At the RPBE level, Pd3S4 (space group Fd-3m) (face: (1 0 0)) (remark: on (100)) shows a RPBE potential of zero charge U_PZC of 0.67 V and a double-layer capacitance (RPBE) of 13.2 μF/cm².

According to r2SCAN+rVV10, EuLa2O3(10-12) surface (space group P-3m1) has a γ_surf of 1.0 J/m^2.

According to DFT (r2SCAN), Nb36N35S (space group P-3m1) (no spin) has a ΔHf of -1.3 eV atom⁻¹.

At the the study of doping limits (r2SCAN+rVV10, against HSE06's band edges) level, SnCdAg2Se3S (space group Pc) shows a lowest Fermi level attainable by p-type doping, referenced to the VBM of 0.45 eV and an n-type doping limit below the CBM of 0.12 eV.

According to DFT (r2SCAN), In2Eu (space group P63/mmc) has a maximum local magnetic moment of 6.90 μ_B, a saturation magnetic polarisation Js of 0.97 T, an unsigned degree of spin polarisation at EF of 58 % and a FM stabilisation energy against the most favourable competing order of 4 meV per magnetic atom.

According to an optimally tuned hybrid with spin-orbit coupling, thallium pyrovanadate (Tl4V2O7) (space group P-3m1) has a computed energy band gap of 3.8 eV.

At the r2SCAN+rVV10 level, CdMg5S6(10-1) surface (space group C2/m) shows a γ_surf of 0.6 J/m^2.

At the DFT (r2SCAN) level, K3AsSe3 (space group P213) shows a net magnetic moment μ of 0.0 μB/atom.

According to DFT (r2SCAN), NiYSi3 (space group Cmmm) has a modulus of elasticity in shear of 94 GPa and a Young's modulus (Y) of 226 GPa.

At the DFT (r2SCAN) level, ScGdS3 (space group Pnma) shows a modulus of elasticity in shear of 39 GPa and a Young's modulus (Y) of 100 GPa.

According to DFT-LDA, Ta3Zr3N (space group Fd-3m) has a computed energy band gap of 0.0 eV.

At the r2SCAN+rVV10 level, SnPbTe2 (space group R-3m) shows a ΔHf of -0.4 eV atom⁻¹.

According to r2SCAN+U, SnHf7Cr8F48 (space group I4/mmm) (remark: the magnetic order is undecided) has a net magnetic moment μ of 0.2 μB/atom.

According to DFT (r2SCAN), Cr2W(103) surface (space group I4/mmm) has a WF of 4.9 eV.

According to DFT (PBEsol), Pt6ZnSb (space group Fm-3m) has a bulk modulus of 234 GPa.

At the hybrid DFT (HSE06) level, strontium nickel molybdate (Sr2NiMoO6) (space group I4/m) shows a computed Eg (direct) of 3.38 eV.

At the r2SCAN, harmonic level, L21 SnTiNi2 shows a lowest zone-center optical phonon frequency from r2SCAN (imaginary modes shown as negative) of 114 cm⁻¹, a r2SCAN maximum zone-center phonon frequency without the nonanalytic correction of 221 cm⁻¹, an ω_min at cell-doubling q-points (r2SCAN, negative if imaginary) of -20 cm⁻¹, a phonon ω_min (r2SCAN, negative if imaginary, else 0) of -20 cm⁻¹ and a highest frequency in the r²SCAN phonon dispersion of 251 cm⁻¹.

At the hybrid DFT (HSE06) level, IrSb2 (space group P21/c) shows a computed energy band gap of 0.8 eV. When IrSb2 (P21/c) is measured, the band gap is 0.98 eV (polycrystal, from high-temperature transport measurements).

At the RPBE level, Sn2RuMg(010) surface (space group Cmcm) shows an O adsorption energy (RPBE) of -0.51 eV, a ΔE_ads(CO) at the RPBE level of -0.64 eV and a RPBE adsorption energy of O relative to that of CO of 0.13 eV.

At the r2SCAN+rVV10 level, TaNb2W2 (space group I4/mmm) shows a crystal density of 14.44 g/cm³, an energy relative to competing phases of 16 meV/atom, a cohesive energy of 7.75 eV atom⁻¹ and a Fermi-level density of states of 0.87 per eV per atom.

At the DFT (r2SCAN) level, V3In12NiO28 (space group Imm2) shows a crystal density of 6.49 g/cm³, an energy relative to competing phases of 85 meV/atom and a cohesive energy of 4.75 eV atom⁻¹.

At the DFT (r2SCAN) level, the V_Se[0] defect in AlLiGeSe4 (space group I-4) (Se-rich) shows a defect formation enthalpy ΔHf of 2.2 eV.

According to r2SCAN+rVV10, Zn2CdMg2Te5 (space group I-4m2) has a crystal density of 4.91 g/cm³, an energy relative to competing phases of 15 meV/atom and a cohesive energy of 2.80 eV atom⁻¹.

According to hybrid DFT (HSE06), CaWF6 (space group R-3m) (remark: the magnetic order is undecided) has a net magnetic moment μ of 0.2 μB/atom.